rhombohedral CoPd2PtS6 [R-3, No. 148] / r2SCAN meta-GGA / heat of formation: -0.28 eV per atom
monoclinic MgSiAsP [C2, No. 5], C2 configuration / DFT-LDA (remark: doubtful: it includes the strain energy of another functional's geometry) / heat of formation: -0.36 eV per atom
tetragonal neptunium tetrachloride [I4_1/amd, No. 141] / DFT (PBEsol) / heat of formation: -1.59 eV per atom [observed: formation enthalpy = -987.5 kJ/mol (298 K, solution calorimetry in HCl)]
cubic Ti3Ge [Pm-3n, No. 223] / DFT-LDA / heat of formation: -0.51 eV per atom
Hf7P3 [P63mc] / r2SCAN meta-GGA / heat of formation: -0.90 eV per atom
tetragonal Ag2CuIn2 [I4mm, No. 107] / DFT (PBEsol) / heat of formation: 0.06 eV per atom
triclinic C20H10F8O4 [P-1, No. 2] / rVV10 / heat of formation: -0.59 eV per atom
orthorhombic PbCaZnS3 [Cmcm, No. 63] / DFT (PBEsol) / heat of formation: -1.11 eV per atom
tetragonal MgY3Ga2 [P4/mmm, No. 123] / PET-MAD-S 1.6 (machine-learned potential) / heat of formation: -0.50 eV per atom
orthorhombic NbWCoCu [Pmm2, No. 25] / PET-OMat-S (machine-learned potential) / heat of formation: 0.15 eV per atom
tetragonal U2Ir2Sn [P4/mbm, No. 127] / r2SCAN meta-GGA (remark: doubtful: it includes the strain energy of another functional's geometry) / heat of formation: -0.65 eV per atom
tetragonal Ag2BiGaS4 [I-42m, No. 121] / LAK (remark: doubtful: it includes the strain energy of another functional's geometry) / heat of formation: -0.49 eV per atom
orthorhombic RbInTe [Cmcm, No. 63] / DFT (PBEsol) / heat of formation: -0.64 eV per atom
orthorhombic ZrIr2Si [Cmcm, No. 63] / r2SCAN meta-GGA / heat of formation: -1.02 eV per atom
hexagonal LaPt [P6_3/mmc, No. 194] / MACE-MPA-0 (machine-learned potential) / heat of formation: -1.13 eV per atom [observed: LaPt (Cmcm): formation enthalpy = -199 kJ/mol (298 K, high temperature calorimetry)]
Sr2CaMgCu4P4 [C2/m] / HSE06 hybrid DFT (remark: doubtful: it includes the strain energy of another functional's geometry) / heat of formation: -0.81 eV per atom